| formula | space group | case | experimental value | method | remark | result |
|---|---|---|---|---|---|---|
| brownmillerite dicalcium aluminate | - | - | - | DD-r²SCANH | - | calculated largest E_g near the Fermi energy 6.967 eV; calculated HOMO-LUMO gap 6.967 eV |
| RbNiC2N2Br | I4/mmm | neutral Ni vacancy (next to 4 N), 28-atom cell | - | r²SCAN+rVV10 | doubtful: the cell isn't fully relaxed | calculated largest E_g near the Fermi energy 0.625 eV; calculated HOMO-LUMO gap 0.000 eV |
| Ca2Cr2O5 | #8 | magnesium dopant on a chromium site (4-fold site), on 1 of 8 sublattice sites | - | r²SCAN+rVV10 | not the ground state | calculated largest E_g near the Fermi energy 0.521 eV; calculated HOMO-LUMO gap 0.521 eV |
| B-type scandium oxide | #12 | palladium dopant on a scandium site (site 3 of 3), on 1 of 12 sublattice sites | undoped Sc2O3 (Ia-3): band gap = 6.3 eV | HISS | - | calculated largest E_g near the Fermi energy 3.349 eV; calculated HOMO-LUMO gap 3.349 eV; net spin magnetic moment per cell 1 μB; highest spin moment of any atom 0.626 μB |
| BaB2SnO6 | #148 | bismuth dopant on a tin site, on 1 of 4 sublattice sites | - | DFT-r2SCAN | - | calculated largest E_g near the Fermi energy 3.081 eV; calculated HOMO-LUMO gap 0.372 eV |
| Ga6P2AsSb3 | P1 | - | - | DFT-HSE06 | - | calculated largest E_g near the Fermi energy 0.683 eV; calculated HOMO-LUMO gap 0.683 eV |
| ZrP2S6 | #84 | - | - | DFT-HSE06 | - | calculated largest E_g near the Fermi energy 2.532 eV; calculated HOMO-LUMO gap 2.532 eV |
| β1-potassium hexafluorouranate(IV) | - | neutral fluorine-site vacancy (5-fold site), 27-atom simulation cell | - | DFT-PBEsol | - | calculated largest E_g near the Fermi energy 4.572 eV; calculated HOMO-LUMO gap 0.103 eV |
| BiSb2GaSe6 | - | zinc dopant on a gallium site in a sheet, on 1 of 4 sublattice sites | - | DFT-PBEsol | - | calculated largest E_g near the Fermi energy 0.598 eV; calculated HOMO-LUMO gap 0.000 eV |
| SrCa2Te3 | #164 | selenium dopant on a tellurium site (next to 3 Ca and 3 Sr), on 1 of 12 sublattice sites | - | DD-r²SCANH | - | calculated largest E_g near the Fermi energy 2.925 eV; calculated HOMO-LUMO gap 2.925 eV |
| ilmenite-type lithium niobate | #148 | tantalum dopant on a lithium site, on 1 of 8 sublattice sites | undoped LiNbO3 (R3c): band gap = 4.0 eV (approximate value) | GW (G0W0@PBEsol) | - | calculated largest E_g near the Fermi energy 3.101 eV; calculated HOMO-LUMO gap 1.546 eV |
| 4H-silicon carbide | - | titanium dopant on a silicon site (site 1 of 2), with 6.25% titanium | undoped SiC (4H, P63mc): band gap = 3.2 eV (298 K) | mBJ | - | calculated largest E_g near the Fermi energy 3.009 eV; calculated HOMO-LUMO gap 3.009 eV |
| Sc6InN7 | I4/mmm | O substituting for N (site 2 of 4), 7.14% O | - | BEEF-vdW | - | calculated largest E_g near the Fermi energy 0.206 eV; calculated HOMO-LUMO gap 0.000 eV |
| K2Li3I5 | C2/m | - | - | DFT-PBEsol | - | calculated largest E_g near the Fermi energy 3.867 eV; calculated HOMO-LUMO gap 3.867 eV |
| SrSeO3 | Pnma | Sb substituting for Se, 12.5% Sb | - | DFT-r2SCAN | - | calculated largest E_g near the Fermi energy 2.571 eV; calculated HOMO-LUMO gap 0.597 eV |
| Ba2CaSeO6 | #225 | lanthanum dopant on a calcium site, on 1 of 4 sublattice sites | - | DFT-HSE06 | - | calculated largest E_g near the Fermi energy 2.807 eV; calculated HOMO-LUMO gap 0.000 eV |
| Pb2SnS2Se | #6 | - | - | DFT-HSE06 | - | calculated largest E_g near the Fermi energy 0.463 eV; calculated HOMO-LUMO gap 0.463 eV |
| scheelite-type lutetium orthovanadate | #88 | - | LuVO4 (I41/amd): band gap = 3.79 eV (normal-incidence reflectance maximum) | PBEsol+SOC | - | calculated largest E_g near the Fermi energy 2.510 eV; calculated HOMO-LUMO gap 2.510 eV |
| alpha-arsenic telluride | #12 | vanadium dopant on a tellurium site (site 3 of 3), on 1 of 18 sublattice sites | undoped As2Te3 (monoclinic, C2/m): band gap = 1.0 eV (0 K) | DFT-PBEsol | doubtful: the moment doesn't fit the electron count, so bands are partly filled on this k-mesh | calculated largest E_g near the Fermi energy 0.211 eV; calculated HOMO-LUMO gap 0.000 eV |
| tetragonal perovskite strontium hafnate | - | antimony dopant on a hafnium site, on 1 of 6 sublattice sites | undoped SrHfO3 (cubic perovskite, Pm-3m): band gap = 6.1 eV | DFT-r2SCAN | doubtful: the moment doesn't fit the electron count, so bands are partly filled on this k-mesh | calculated largest E_g near the Fermi energy 2.744 eV; calculated HOMO-LUMO gap 0.000 eV |
| RaMn2O3 | #12 | neutral fluorine interstitial defect, 36-atom simulation cell | - | DD-PBE0 | - | calculated largest E_g near the Fermi energy 2.157 eV; calculated HOMO-LUMO gap 2.157 eV; net spin magnetic moment per cell 1 μB; highest spin moment of any atom 4.235 μB |
| magnesium telluride | #136 | neutral tellurium-site vacancy, 32-atom simulation cell | undoped MgTe (zincblende, F-43m): band gap = 3.4 eV (direct, low temperature) | DFT-HSE06 | - | calculated largest E_g near the Fermi energy 2.205 eV; calculated HOMO-LUMO gap 2.205 eV |
| α-quartz GeO2 | P3121 | Cd substituting for Ge, 1 in 9 | undoped GeO2 (hexagonal, quartz type, P3121): band gap = 6.6 eV | HSEsol | - | calculated largest E_g near the Fermi energy 2.446 eV; calculated HOMO-LUMO gap 1.107 eV; net spin magnetic moment per cell 2 μB; highest spin moment of any atom 0.725 μB |
| La2YLuO6 | #146 | neutral oxygen-site vacancy (site 1 of 2), 30-atom simulation cell | - | DFT-HSE06 | - | calculated largest E_g near the Fermi energy 3.275 eV; calculated HOMO-LUMO gap 1.590 eV |